Calculated properties

At the DFT-LDA level, SSe₇Sn₃Ti (P3m1) (at 4 GPa) shows a cell volume per atom of 21.3 Å³ per atom.

According to HSE, MgZnS2 (P-4m2) (+0.75% biaxial strain in the (001) plane) has a cell volume per atom of 21.4 Å³ per atom.

At the SevenNet-l3i5 (machine-learned potential) level, Ga₂N₄ScY (R3m) shows a cell volume per atom of 11.5 Å³ per atom.

At the GGA-PBEsol level, Ba₄O₁₂TiZr₃ (P4/mmm) (at 8 GPa) shows a cell volume per atom of 13.5 Å³ per atom.

At the HSE level, Li₂MgNa₂Te₄Zn (Cm) shows a cell volume per atom of 27.3 Å³ per atom.

At the r²SCAN level, scheelite-type calcium molybdate (I4₁/a) (at 4 GPa) shows a cell volume per atom of 12.5 Å³ per atom. Measurements on CaMoO4 (I41/a) at ambient pressure find a volume of 12.99 Å³/atom (298 K, diffraction).

According to GGA-PBEsol, PbSe₆Sr₅ (P-31m) has a cell volume per atom of 30.1 Å³ per atom.

According to rVV10, ReSnTe₄ (C2/m) has a cell volume per atom of 30.0 Å³ per atom.

According to r2SCAN+D3(BJ), C₂₄H₁₆S₂ (P2₁/c) (at 1 GPa) has a cell volume per atom of 9.0 Å³ per atom. As measured, C24H16S2 (P21/c) at ambient pressure has a volume of 10.14 Å³/atom (293 K, diffraction).

According to rev-vdW-DF2, PbS (lead sulphide) (Amm2) has a cell volume per atom of 28.8 Å³ per atom. As measured, PbS (Fm-3m) has a volume of 25.98 Å³/atom (200 K, diffraction).

At the r2SCAN+SOC level, Al₄CaLa (F-43m) shows a cell volume per atom of 21.8 Å³ per atom.

At the r2SCAN+rVV10 level, CoPtBr6 (C2/m) (no spin) shows a cell volume per atom of 26.6 Å³ per atom.

According to r²SCAN, TaW₆ (C2/m) has a cell volume per atom of 16.2 Å³ per atom.

At the r²SCAN level, Ti6MoCu (Cmmm) shows a cell volume per atom of 16.1 Å³ per atom.

According to DFT-LDA, FSe₂ (C2/m) has a cell volume per atom of 17.8 Å³ per atom.

According to GGA-PBEsol, Ag₅CuNi₄ (P4/mmm) has a cell volume per atom of 13.6 Å³ per atom.

According to GGA-PBEsol, Ba₂Bi₅In (I4mm) has a cell volume per atom of 32.3 Å³ per atom.

At the PET-OMat-S (machine-learned potential) level, CsCl-type yttrium arsenide shows a cell volume per atom of 22.9 Å³ per atom. In the lab, YAs (Fm-3m) shows a volume of 24.21 Å³/atom (diffraction).

At the GGA-PBEsol level, CoMnS₄V (Cm) (spins 120° spiral) shows a cell volume per atom of 13.3 Å³ per atom.

At the GGA-PBEsol level, BaGa₂Ir (Cmcm) shows a cell volume per atom of 22.7 Å³ per atom.

At the PET-MAD-S 1.6 (machine-learned potential) level, In4Al2N3As3 (P3m1) shows a cell volume per atom of 19.6 Å³ per atom.

At the PET-MAD-S 1.6 (machine-learned potential) level, MoP₂V (P-6m2) shows a cell volume per atom of 13.8 Å³ per atom.

According to rev-vdW-DF2, Pt₂S₂Se₄Sn (P3m1) (-2.4% uniaxial strain along [1-100]) has a cell volume per atom of 21.5 Å³ per atom.

At the rVV10 level, C₂₂H₁₈N₄O₆S₂ (P2₁/c) (+0.5% uniaxial strain along [100]) shows a cell volume per atom of 9.8 Å³ per atom. When unstrained C22H18N4O6S2 (P21/c) is measured, the volume is 9.99 Å³/atom (123 K, diffraction).

According to GGA-PBEsol, In2Al4P3Sb3 (P3m1) has a cell volume per atom of 26.3 Å³ per atom.

According to PET-OMAD-S (machine-learned potential), Al₂As₇B₃Ga₂ (R3m) has a cell volume per atom of 18.7 Å³ per atom.

According to PET-OMAD-S (machine-learned potential), Li₃PO₄ (trilithium phosphate) (Pnma) (+1% biaxial strain in the (010) plane) has a cell volume per atom of 10.0 Å³ per atom. In the lab, unstrained Li3PO4 (Pnma) shows a volume of 9.89 Å³/atom (diffraction).

At the GGA-PBEsol level, MnPt₃ (P6₃/mmc) shows a cell volume per atom of 14.6 Å³ per atom. Experimentally, MnPt3 (Pm-3m) has a volume of 14.83 Å³/atom (diffraction).

At the DFT-LDA level, BaCa₂NP (P4/mmm) shows a cell volume per atom of 23.2 Å³ per atom.

At the SG4 level, Nb₅Ta₄ (I4/mmm) shows a cell volume per atom of 17.6 Å³ per atom.

At the r2SCAN+SOC level, Ga₇Nb₁₀ (P-31m) shows a cell volume per atom of 16.9 Å³ per atom.

At the r²SCAN level, HgSeTe₄Zn₄ (P1) shows a cell volume per atom of 28.6 Å³ per atom.